According to DFT (r2SCAN), C$_\text{i}^{0}$ in B1 tantalum carbide (in the tantalum-rich limit, using a cell of 32 atoms) has an energy of formation of 7.18 eV.

At the hybrid DFT (HSE06) level, SnGe4SeTe4 (R3m) shows a computed minimum direct band gap of 0.686 eV.

At the DFT (PBE) level, Zr$_{2}$CN (10-10) (R-3m) (d$_{slab}$ = 5.6 Å) shows a density of electronic states g(E) within roughly 0.2 eV on either side of the Fermi level of 0.590 states/eV per atom.

At the DFT (LDA) level, ferroelectric lithium tantalate (11-20) (d$_{slab}$ = 5.1 Å) shows an E$_{vac}$ − E$_{CBM}$ of 2.81 eV.

At the DFT (PBE) level, Ba$_{2}$PCl (11-20) (R-3m) (d$_{slab}$ = 9.2 Å) shows an E$_{vac}$ − E$_{VBM}$ of 2.98 eV.

According to DFT (PBE), a (100)-oriented surface of calcium copper oxychloride (Ca$_{2}$CuO$_{2}$Cl$_{2}$) (I4/mmm) (d$_{slab}$ = 3.8 Å) has a WF of 5.35 eV.

According to DFT (PBE), TiNiSi2 (P4/mmm) has a cell parameter a of 3.812 Å and a c-axis length of 3.536 Å.

According to DFT (PBEsol), V$_\text{N}^{0}$ (site 1 of 4) in ordered In$_{0.25}$Al$_{0.75}$N (Cm) (32-atom host supercell) (remark: doubtful: the moment doesn't fit the electron count, so bands are partly filled on this k-mesh) has a computed largest E$_{g}$ near the Fermi energy of 2.087 eV and a computed HOMO-LUMO energy gap ΔE$_{HL}$ of 0.000 eV.

At the DFT (LDA) level, Se$_\text{P}$ in Ga$_{2}$Al$_{2}$N$_{3}$P (P3m1) (sublattice concentration 1/4) (remark: doubtful: it includes the strain energy of another functional's geometry) shows an energy of substitution of 0.37 eV.

According to DFT (PBE), Mg4CdO5 (Immm) has a reciprocal of the direction-averaged inverse hole effective mass of 1.849 m₀, a Hill-averaged shear modulus G$_{H}$ of 90.36 GPa, an E$_{Hill}$ of 224.4 GPa, a Poisson's ratio ν$_{H}$ in the Hill approximation of 0.242 and a v$_{L}$ (polycrystal) of 7.616 km s⁻¹.

According to DFT (LDA), O$_\text{N}$ (site 2 of 6) in ordered Sc$_{0.5}$Al$_{0.5}$N (P3m1) (sublattice concentration 1/18) (remark: doubtful: it includes the strain energy of another functional's geometry) has an energy of substitution of -2.05 eV.

At the PET-MAD-S 1.6 (machine-learned potential) level, ordered InP$_{0.6}$As$_{0.4}$ (R3m) shows a heat of formation of -0.37 eV per atom.

At the DFT (r2SCAN) level, In$_\text{As}^{0}$ in ordered InAs$_{0.25}$P$_{0.75}$ (P-43m) (32-atom host supercell) shows a mean outward relaxation of the nearest neighbours around the defect of 0.126 Å and a max. displacement of host atoms of 0.126 Å.

At the DFT (r2SCAN) level, the (100) surface of V3B4 (Immm) (7.4 Å film) shows a density of electronic states g(E) within roughly 0.2 eV on either side of the Fermi level of 0.391 states/eV per atom.

According to DFT (r2SCAN), the (110) surface of SrCaOsH6 (F-43m) (10.4 Å film) has a computed VBM–CBM gap of 2.31 eV.

According to r²SCAN+D3(BJ), ordered HfS$_{0.5}$Se$_{1.5}$ (Pm) has a reciprocal of the direction-averaged inverse hole effective mass of 0.293 m₀.

At the DFT (PBE) level, BaNbO$_{3}$ (R-3m) shows a ρ$_{calc}$ of 6.563 g/cm³, an average nearest-neighbour interatomic distance of 2.235 Å and a mean separation ⟨d⟩ between niobium and its 6 closest neighbors of 2.065 Å.

At the DFT (PBE) level, ordered Hg$_{0.25}$Zn$_{0.75}$S$_{0.5}$Se$_{0.5}$ (Cm) shows a bulk modulus B of 58 GPa.

At the DFT (PBEsol) level, CrSi2-type HfSn$_{2}$ (0001) (d$_{slab}$ = 12.8 Å) shows a density of electronic states g(E) within roughly 0.2 eV on either side of the Fermi level of 0.616 states/eV per atom.

According to DFT (PBEsol), C$_\text{i}^{0}$ in W$_{2}$MoN$_{3}$ (P-6m2) (24-atom host supercell) has a density of electronic states g(E) within roughly 0.4 eV on either side of the Fermi level of 0.373 states/eV per atom.

According to DFT (r2SCAN), P substituting for O in CsBe2BO3F2 (R32) (1 in 12) has a computed largest E$_{g}$ near the Fermi energy of 2.601 eV and a computed HOMO-LUMO energy gap ΔE$_{HL}$ of 1.937 eV. Measurements on undoped CsBe2BO3F2 (R32) find an optical gap of 8.23 eV (UV absorption edge).

According to rev-vdW-DF2, a sheet of 1T-FeCl2 (P-3m1) (4 layers) has a cleaving energy of 0.25 J m⁻².

According to PBE+D3(BJ), P substituting for S (next to 3 W) in WMoS2Te2 (P3m1) (12.5% P) has a cell parameter a of 3.328 Å, a c-axis length of 12.57 Å, an average distance from the dopant site to its 3 nearest neighbors of 2.417 Å and a relative variation of the volume per atom of -0.647 %.

At the DFT (r2SCAN) level, CaMnBi$_{2}$ (P4/nmm) (remark: not the ground state) shows a computed VBM–CBM gap of 0.00 eV. As measured, it has a band gap of 0 eV (a metal, no gap).